Computed values

Crystal & Symmetry & Case & Functional & Mean atomic volume [Å³ per atom] & experiment \\
\hline
Ca2N2S & C2/c, monoclinic & +1.6% uniaxial strain parallel to [010] & DFT-LDA & 16.5 & - \\
KLi2P & R-3m & - & r2SCAN0 & 21.7 & - \\
Ti2HfN2 & C2/m, monoclinic & - & r2SCAN meta-GGA & 12.3 & - \\
Sn2Cd2HgTe5 & Imm2, orthorhombic & - & HSE06 hybrid DFT & 29.5 & - \\
AlGa2AsSb2 & P3m1, trigonal & - & LAK & 28.5 & - \\
IrRuTi4Si4 & C2/m, monoclinic & - & HSE06 hybrid DFT & 14.5 & - \\
zinc diphosphide & P6_3/mmc, hexagonal & - & optB88-vdW & 16.7 & ZnP2 (P41212): volume = 19.99 Å³/atom (diffraction) \\
InAgI4 & I-4, tetragonal & - & HSE06 hybrid DFT & 46.5 & - \\
wurtzite zinc telluride & P6_3mc, hexagonal & +1.5% uniaxial strain parallel to [11-20] & Stillinger-Weber (force field) & 28.5 & unstrained ZnTe (P63mc): volume = 27.59 Å³/atom (diffraction) \\
MnCu2Al Heusler alloy & Fm-3m & - & TM & 12.5 & volume = 13.17 Å³/atom (diffraction) \\
Al2GaInP2Sb2 & P2, monoclinic & - & DFT (PBEsol) & 25.6 & - \\
Hg4CdMgTe6 & P3m1, trigonal & +1.5% equibiaxial strain in (0001) & GAM & 39.5 & - \\
AuCNS & Pnnm & - & HISS & 20.9 & - \\
Al5Rh & I4/mcm, tetragonal & - & PET-MAD-S 1.6 (machine-learned potential) & 16.4 & - \\
AgCd5Pd2 & Cmmm, orthorhombic & - & r2SCAN meta-GGA & 18.1 & - \\
TaAgCs2Se4 & Fddd, orthorhombic & +1% uniaxial strain parallel to [010] & optPBE-vdW & 36.5 & - \\
PdNi2Sn4 & R-3m & at 12 GPa & HSE06 hybrid DFT & 17.4 & - \\
L12 Ni3V & - & - & MS1 & 11.0 & Ni3V (I4/mmm): volume = 11.31 Å³/atom (diffraction) \\
NiTiBaAs2 & I-4m2, tetragonal & - & r2SCAN meta-GGA & 21.8 & - \\
SbGaTe3 & P21/m & - & MACE-MPA-0+D3(BJ) (machine-learned potential) & 31.2 & - \\
lanthanum aluminum oxide & Imma, orthorhombic & - & HSE06 hybrid DFT & 10.8 & LaAlO3 (Pm-3m): volume = 11.11 Å³/atom (diffraction) \\
AgCs2I & R3m, rhombohedral & - & DFT (PBEsol) & 53.7 & - \\
In2SbBi & I-42d & - & PET-OMAD-S (machine-learned potential) & 36.2 & - \\
SiGe & Imm2, orthorhombic & - & GFN1-xTB (tight binding) & 24.3 & - \\
Al2Ti5 & C2/m, monoclinic & at a pressure of 6 GPa & r2SCAN+rVV10 & 15.7 & - \\
HgSnSTe & C2/m & - & r2SCAN meta-GGA & 26.9 & - \\
orthorhombic lanthanum yttriate & - & - & PET-OMAD-S (machine-learned potential) & 15.2 & - \\
AuPdCa2 & Fm-3m, cubic & - & SOGGA & 21.7 & - \\
HfCd2O4 & C2/m, monoclinic & - & SevenNet-l3i5+D3(BJ) (machine-learned potential) & 13.6 & - \\
Pt2NaSe3 & R-3m, rhombohedral & - & r2SCAN+D3(BJ) & 22.3 & - \\
Pt2ZrS6 & C2/m, monoclinic & - & rVV10 & 21.2 & - \\
SrCsH2F & P4/mmm, tetragonal & +3% equibiaxial strain in (001) & r2SCAN+D3(BJ) & 23.2 & - \\